Computed values

We ran PBEsol+DMFT at 600 K, paramagnetic on Ni1 O1 [Fm-3m, cubic] (double counting: following, kelvin: 600) and found that its charge gap of the paramagnetic DMFT solution is 4.4 eV, its largest PM-state long-lived site magnetic moment along one axis calculated with DMFT is 1.9 Bohr magnetons and its highest DMFT-calculated instantaneous local moment along the quantization axis is 1.91 Bohr magnetons. Experiment gives Ni1 O1 (rocksalt (cubic), Fm-3m) a band gap of 4.0 eV.
When Fe1 Mg2 Ni1 O4 [Imma, orthorhombic] (transition: Curie) is calculated with r2SCAN+U fit to orders, Monte Carlo, the Curie temperature TC by total-energy mapping is 56 K.